Calculated properties

ZnNi₂Mo (P4/mmm) was studied in vdW-DF-cx, where its lowest optical phonon at the zone centre (negative if imaginary) equals 154.1 cm⁻¹.
PtMoZr₂ (Fm-3m) was studied in HSE06, where its volume equals 18.1 Å³ per atom.
ZnBeSe₂ (R3m) was studied in LC-ωPBE, where its computed smallest direct gap equals 8.186 eV.
B19 AuTi martensite was studied in EAM (force field), where its lowest optical phonon at the zone centre (negative if imaginary) equals 49.30 cm⁻¹.
LaRu2GeP (I4mm) was studied in TPSS, where its density of states within about 0.2 eV of the Fermi level equals 0.446 states/eV per atom.
Experiment gives Sc6WO12 (R-3) a = 9.326, c = 8.826 Å (diffraction). Within HSE06, Sc6WO12 (R-3) is found to have a lattice constant a of 9.235 Å, a lattice constant c of 8.716 Å, a density of 4.996 g/cm³, a mean distance to the nearest neighbour of 1.989 Å and a mean distance from Sc to its 6 nearest neighbours of 2.125 Å.
CrCaO₄ (I4₁/amd) was studied in PBEsol, where its elastic constant C44 equals 32.41 GPa, its Poisson's ratio (Hill average) equals 0.332, its longitudinal speed of sound in a polycrystal equals 6.053 km/s, its transverse speed of sound in a polycrystal equals 3.039 km/s and its elastic Debye temperature equals 425.8 K.
Au₄PdSr (P-6m2) was studied in HSE06, where its volume equals 20.9 Å³ per atom.
Within LDA, VAuGa2 (P4/mmm) is found to have a volume of 14.6 Å³ per atom.
Within PET-MAD-S 1.6+D3(BJ) (machine-learned potential), BSi₂As (I-42d) ((001)-plane biaxial strain: +1.5%) (remark: without LO-TO splitting) is found to have a highest zone-center phonon of 728 cm⁻¹.
CuKSe (Cmcm) was studied in r2SCAN, where its formation energy equals -0.76 eV per atom.
Cs₄SeS₅ (Cm) was studied in PET-MAD-S 1.6 (machine-learned potential) (remark: without LO-TO splitting), where its highest zone-center phonon equals 445 cm⁻¹.
Zn₂NiSc₃ (P4/mmm) was studied in PET-OMat-S (machine-learned potential), where its shear modulus (Hill average) equals 38.93 GPa, its Young's modulus (Hill average) equals 100.5 GPa, its elastic constant C11 equals 122.3 GPa, its elastic constant C12 equals 57.45 GPa, its elastic constant C13 equals 65.19 GPa and its elastic constant C33 equals 103.3 GPa.
MoSrBa₂O₆ (Fm-3m) was studied in TASK (remark: doubtful), where its hole mass (harmonic mean over directions) equals 2.011 m_e.
Within PBEsol, Cu3In (Pm-3m) is found to have a density of states within about 0.2 eV of the Fermi level of 0.292 states/eV per atom, a mean Fermi velocity of 11.27 10⁵ m/s, a Drude plasma energy (mean over directions) of 8.826 eV and a resistivity times mean free path, ρλ (mean over directions) of 7.555 10⁻¹⁶ Ω m².
Within PBEsol, LaRhTe (F-43m) (remark: doubtful) is found to have a static dielectric constant of 23.0.
ZnHgSe2 (P-4m2) was studied in PET-MAD-S 1.6+D3(BJ) (machine-learned potential), where its volume equals 25.6 Å³ per atom.
Within PBEsol, NbZrN₂ (P4/mmm) (remark: without LO-TO splitting) is found to have a highest zone-center phonon of 532 cm⁻¹.
Zn₃Pt₂Y (Imm2) was studied in MACE-MPA-0 (machine-learned potential), where its lowest optical phonon at the zone centre (negative if imaginary) equals 56.42 cm⁻¹.
Au₂KCs₃P₂ (Pm) was studied in PET-MAD-S 1.6 (machine-learned potential), where its bulk modulus equals 20 GPa.
Within PBEsol, TaYO₄ (Cmc2₁) is found to have an elastic Debye temperature of 444.6 K.
In experiments on unstrained Ba2ZrO4 (I4/mmm), a = 4.205, c = 13.587 Å (diffraction). Within r2SCAN, Ruddlesden-Popper Ba2ZrO4 (I4/mmm) (-1% uniaxial strain along [100]) is found to have a lattice constant c of 13.51 Å, a density of 6.050 g/cm³, a mean distance to the nearest neighbour of 2.254 Å, a longest distance from Ba to its first shell of neighbours of 2.958 Å and a mean transverse strain of 0.232 %.
Bi₄SSeTe₄ (Cm) was studied in SevenNet-0+D3(BJ) (machine-learned potential), where its volume equals 31.3 Å³ per atom.
Zn₅MgTe₆ (Pmm2) was studied in PET-OMAD-S+D3(BJ) (machine-learned potential), where its volume equals 27.8 Å³ per atom.